| formula | space group | system | method | result | measured |
|---|---|---|---|---|---|
| tetragonal TaTiCrO6 | P42nm | - | r²SCAN+U | atomic volume 10.7 Å³/atom | - |
| RuSi2 | Cmce | (101) surface | DFT-PBEsol | γ_surf 1.76 J/m2 | - |
| Os2RbO6 β-pyrochlore | - | - | DFT-r2SCAN | calculated band gap Eg 0.00 eV | band gap = 0 eV (a metal, no gap) |
| orthorhombic In3SbTe2 | Immm | - | r²SCAN+rVV10 | spectral width of the hyperbolic region 0.00 eV; metric chroma (C*) 6; color coordinate L* 79.8; redness (a*) -4; b* value -5; minimum principal-axis plasma energy ħω_p,min 5.50 eV | - |
| AlMnCu2 Heusler alloy | Fm-3m | - | r²SCAN+DMFT at 600 K with a fixed double counting | sensitivity of the electrical resistivity to a factor-of-ten decrease in the assumed scattering rate 2 %; DMFT power factor in the paramagnetic state at 600 K 1.4 μW/(cm K²); electronic thermal conductivity κe in the paramagnetic state at 600 K from DMFT 10.2 W/m·K | - |
| monoclinic AuAgO2 | P21/c | temperature: 300 | DFT-HSE06 | c-axis κl at T = 300 K obtained by solving the BTE at the HSE06 level 12.03 W/m·K | - |
| cubic Co7Fe | Fm-3m | - | DFT-PBEsol | direction-averaged CLTE (PBEsol, full QHA, T = 300 K) 10.9 ×10⁻⁶ K⁻¹; fraction of the positive contribution to thermal expansion canceled by modes with negative Grüneisen parameters at 300 K (PBEsol) 0.00 % | - |
| double perovskite ReMnCa2O6 | P21/c | - | DFT-r2SCAN | atomic volume 11.7 Å³/atom | - |
| tetragonal Au2CaS2 | I41/amd | - | DFT-HSE06 | atomic volume 22.7 Å³/atom | - |
| orthorhombic Sn2MgO5 | Cmcm | - | DFT-HSE06 | calculated band gap Eg 3.65 eV | - |
| cubic AlIn3Sb4 | P-43m | (100) surface | r²SCAN+rVV10 | γ_surf 0.44 J/m2 | - |
| tetragonal GaRu3Ge2 | P4/mmm | - | DFT-r2SCAN | heat of formation -0.28 eV per atom | - |
| orthorhombic In2CuCa | Cmcm | (041) surface | DFT-PBEsol | WF 3.63 eV | - |
| half-Heusler PtHoSb | - | gap: own | r²SCAN+rVV10, with independent particles | thickness for OD 3 at 193 nm 43 nm; refractive index n of the film at 193 nm 2.32; film extinction coefficient at 193 nm 2.40 | - |
| monoclinic InCa2PN4 | P21 | - | DFT-r2SCAN | heat of formation -0.91 eV per atom | - |
| orthorhombic Fe4ErGe2 | Pnnm | - | DFT-r2SCAN | heat of formation -0.30 eV per atom | - |